- Li2CuSiO4 [C2/c, monoclinic]: r2SCAN V/N 10.2 Å³ per atom
- Ca2LaGaS5 [Pnma, orthorhombic]: r2SCAN V/N 23.0 Å³ per atom
- Na2BaMgI6 [P21, monoclinic]: r2SCAN V/N 38.3 Å³ per atom
- ScInN2 [Fd-3m]: r2SCAN V/N 12.0 Å³ per atom
- Cu2MoO6 [C2/m, monoclinic]: r²SCAN+rVV10 V/N 12.5 Å³ per atom
- NiFeSe4 [P2/m, monoclinic]: r2SCAN V/N 17.6 Å³ per atom
- Ac2O2Se [Pnma]: r²SCAN+rVV10 V/N 22.3 Å³ per atom
- CaFe2N3 [Cmc21, orthorhombic]: r2SCAN V/N 12.5 Å³ per atom
- LaCuS2 [P3m1, trigonal]: r2SCAN V/N 22.8 Å³ per atom [experiment: LaCuS2 (P21/c): volume 20.70 Å³/atom (diffraction)]
- GeV2O7 [Cmmm, orthorhombic]: r²SCAN+rVV10 V/N 10.9 Å³ per atom
- TiPt3Sb5 [P1]: r²SCAN+rVV10 V/N 22.3 Å³ per atom
- ZnSi2Bi2 [I41/amd, tetragonal]: r²SCAN+rVV10 V/N 27.7 Å³ per atom
- TiIrF5 [P-1, triclinic]: r²SCAN+U+rVV10 V/N 12.4 Å³ per atom
- Sn2GeO6 [Pnnm]: r²SCAN+rVV10 V/N 11.1 Å³ per atom
- Mo3O5 [P-1, triclinic]: HSE06 V/N 12.3 Å³ per atom
- Bi2O3 [Fdd2, orthorhombic], spin polarization neglected: r2SCAN V/N 17.7 Å³ per atom [experiment: Bi2O3 (P-421c): volume 16.91 Å³/atom (diffraction)]